Computed values

[DFT (r2SCAN)] PdO2F (C2221): V/N = 11.5 Å³ per atom
[PET-OMat-S+D3(BJ) (machine-learned potential)] AgCdAlTe3 (Cm): V/N = 31.6 Å³ per atom
[HISS] Nb5In3 (Cmmm): V/N = 18.9 Å³ per atom
[r2SCAN+SOC] KAg2YCl6 (R-3): V/N = 30.0 Å³ per atom
[MACE-MPA-0 (machine-learned potential)] V6PtZn (Pm-3): V/N = 13.7 Å³ per atom
[DFT (r2SCAN)] CaAg4P2 (Cmmm), +0.8% biaxial strain in the (001) plane: V/N = 18.5 Å³ per atom
[LC-ωPBE] MgCd3S4 (C2/m): V/N = 19.0 Å³ per atom
[DFT (LDA)] NbNiSn (F-43m): V/N = 17.0 Å³ per atom
[DFT (PBEsol)] Na2Rh (Fm-3m), at 4 GPa: V/N = 21.4 Å³ per atom
[DFT (PBEsol)] LiCuSc2Se4 (I-42m): V/N = 24.5 Å³ per atom
[DFT (PBEsol)] Sn5SSe3Te (R3m): V/N = 26.6 Å³ per atom
[r2SCAN+SOC] TaNbC2 (P-6m2): V/N = 13.1 Å³ per atom
[BLYP] zinc-blende BP, +1% uniaxial strain along [110]: V/N = 12.2 Å³ per atom; vs observed: unstrained BP (F-43m): volume = 11.77 Å³/atom (diffraction)
[DFT (PBEsol)] Fe3GaN (Pm-3m): V/N = 10.0 Å³ per atom
[r2SCAN+rVV10] ZrAl2Ge (I4/mmm): V/N = 17.2 Å³ per atom
[MACE-MPA-0+D3(BJ) (machine-learned potential)] TiO2 (Pmmn): V/N = 11.7 Å³ per atom; vs observed: TiO2 (P42/mnm): volume = 10.41 Å³/atom (diffraction)
[PET-OMat-S (machine-learned potential)] Sr2Ca2Zn2Bi3As (Cm): V/N = 30.4 Å³ per atom
[DFT (PBEsol)] SrBeSbH (P3m1), +1.5% uniaxial strain along [0001]: V/N = 18.7 Å³ per atom
[hybrid DFT (HSE06)] MgCd2S3 (P3m1): V/N = 24.6 Å³ per atom
[LDA+SOC] Rb2NaInF6 (Fm-3m): V/N = 15.1 Å³ per atom
[optB88-vdW] ReB2-type RuB2: V/N = 9.1 Å³ per atom; vs observed: RuB2 (Pmmn): volume = 8.97 Å³/atom (diffraction)
[DFT (PBEsol)] ScPdF6 (P-1): V/N = 14.0 Å³ per atom
[DFT (r2SCAN)] Ca2Rh3Ni (R-3m), +1% uniaxial strain along [1-100]: V/N = 17.0 Å³ per atom
[PET-OMAD-S (machine-learned potential)] Al5P4Sb (R3m): V/N = 21.9 Å³ per atom